TlCl (Pm-3m), on the r2SCAN+rVV10 structure by RPA => ΔHf -1.16 eV/atom [measured: formation enthalpy -49.37 kcal/mol (298 K)]
hexagonal holmium manganite (No. 185) by r2SCAN+rVV10 => atomic volume 12.1 A^3/atom [measured: volume 12.43 Å³/atom (diffraction)]
corundum (alumina), at the r2SCAN geometry by CAM-B3LYP => calculated lowest direct bandgap 11.58 eV [measured: band gap 8.8 eV (α (sapphire))]
lithium gallium selenide (No. 33), at the r2SCAN geometry by G₀W₀@r2SCAN => calculated bandgap energy 3.78 eV [measured: band gap 3.57 eV]
rutile tin dioxide by vdW-DF-cx => atomic volume 12.2 A^3/atom [measured: volume 11.97 Å³/atom (diffraction)]
niobium pentaiodide (No. 2) by DFT-r2SCAN => cell parameter a 7.260 Å, cell parameter along the b axis 7.856 Å, cell length c 10.586 Å, angle between the b and c axes 109.25 deg, β angle 91.04 deg, γ 116.15 deg [measured: a = 7.591, b = 10.322, c = 6.977 Å (X-ray diffraction, on the paper's own axes)]
cubic La2O3 (Ia-3) by vdW-DF2 => ΔHf -3.80 eV/atom [measured: La2O3 (A-type, P-3m1): formation enthalpy -1793.7 kJ/mol (298 K)]
half-Heusler HfPdSn by HSE06+D3 => ΔHf -0.90 eV/atom